Simulation summary

compound; symmetry; case; method; remark; result; observed
tetragonal YRh2Sn; I4/mmm; -; HSE06; -; E_f -1.0 eV/atom; -
tetragonal HfAg5; P4/mmm; -; r2SCAN; doubtful: the k-mesh, or the interpolation on it, may be too coarse; "cell length a 2.982 Å; unit-cell parameter c 12.13 Å"; -
trigonal GeSi5; P3m1; -; HSE03; -; computed lowest direct bandgap 1.980 eV; -
trigonal Sn3S2Se4; P-3m1; -; LDA (VWN); -; computed band gap 0.6 eV; -
AgYGaSn; Pmmm; -; LDA; -; "D(E) averaged from about 0.2 eV below to about 0.2 eV above E_F 0.385 states/eV per atom; average electron speed at the Fermi level 7.480 10⁵ m/s"; -
BeCd5Te6; R3; -; MACE-MPA-0+D3(BJ) (machine-learned potential); -; V/N 32 A^3/atom; -
tetragonal ZnSe (zinc selenide); P42/mnm; -; PBEsol; -; V/N 24 A^3/atom; ZnSe (F-43m): volume = 22.55 Å³/atom (diffraction)
monoclinic Ba2PbSnSe3S; Pm; -; optB86b-vdW; -; computed lowest direct bandgap 1.257 eV; -
monoclinic ordered Mg0.25Zn0.75S0.5Se0.5; C2; -; PBEsol; -; E_f -0.9 eV/atom; -
hexagonal ZrWSe2Te2; P-6m2; -; r²SCAN+rVV10; -; V/N 25 A^3/atom; -
tetragonal NbMoN; P4/nmm; biaxial ε_∥ = -1%, (001) plane; MACE-MPA-0 (machine-learned potential); -; V/N 12 A^3/atom; -
BaMgCu2Si2; P-3m1; -; PBEsol; -; B_0 74 GPa; -
Ge2S3Te; Pmn21; -; rVV10; -; V/N 24 A^3/atom; -
tetragonal Cs2SrF4; I4/mmm; pressurized to 2 GPa; r²SCAN+D4; -; V/N 23 A^3/atom; -
cubic SrLaAuGa; F-43m; -; PBEsol; without LO-TO splitting; ω_max(Γ) 133 1/cm; -
tetragonal MgSnO2; I4mm; biaxial ε_∥ = +1%, (100) plane; HSE06+BSE; -; BSE refractive index at 589 nm 2.347; -
tetragonal KLi2VSe4; I-42m; -; PBEsol; -; Θ_D (elastic) 185.1 K; -
rhombohedral Ba3NiO4; R-3c; under uniaxial strain of -1.2% in the [11-20] direction; rigid-ion Morse (force field); -; frequency of the lowest Γ-point optical mode (negative values denote imaginary frequencies) 36.97 1/cm; -
trigonal ordered Sc0.5Al0.5N; P3m1; pressurized to 10 GPa; evGW0@r²SCAN; -; computed lowest direct bandgap 3.348 eV; -
cubic CuPdP; F-43m; -; LDA; -; V/N 14 A^3/atom; -
monoclinic KTlIn2Cl4; P2/m; -; DD-RSH-CAM; -; computed band gap 3.4 eV; -
rhombohedral InCrO2; R-3m; biaxial ε_∥ = +0.5%, (11-20) plane; PBEsol; without LO-TO splitting; ω_max(Γ) 503 1/cm; -
trigonal TiNbNi2Zn2; P-3m1; pressurized to 20 GPa; r2SCAN; doubtful; D(E) averaged from about 0.2 eV below to about 0.2 eV above E_F 0.354 states/eV per atom; -
trigonal ordered In0.5Al0.5P0.25As0.75; P3m1; biaxial ε_∥ = +1.2%, (10-10) plane; PBEsol; -; V/N 25 A^3/atom; -
cubic RbBH4; F-43m; -; SevenNet-0+D3(BJ) (machine-learned potential); -; V/N 14 A^3/atom; -
monoclinic Rb2CaThSe4; P2/m; -; PBEsol; without LO-TO splitting; ω_max(Γ) 203 1/cm; -
rhombohedral Sn3TeSe5; R3; biaxial ε_∥ = -1.5%, (0001) plane; rVV10; -; "E_strain 3.510 meV/atom; mean in-plane stress (negative in compression) -1.379 GPa"; -
CsCO3; R-3c; -; SevenNet-0 (machine-learned potential); -; B_0 13 GPa; -
VSe; P63/mmc; -2% uniaxial strain along [0001]; PBEsol+DMFT; not the ground state; "long-time d-shell moment in the paramagnet (maximum over sites) 2.933 Bohr magnetons; largest instantaneous d-shell moment m_inst 3.088 Bohr magnetons"; -
cubic LaYInCd; F-43m; -; MACE-MPA-0 (machine-learned potential); -; B_0 51 GPa; -
triclinic Ge3CO8; P1; fixed Si3CO8 cell; HISS; -; frequency of the lowest Γ-point optical mode (negative values denote imaginary frequencies) 12.60 1/cm; -
orthorhombic RaAg2Cl6; Immm; -; PBEsol; -; frequency of the lowest Γ-point optical mode (negative values denote imaginary frequencies) 42.23 1/cm; -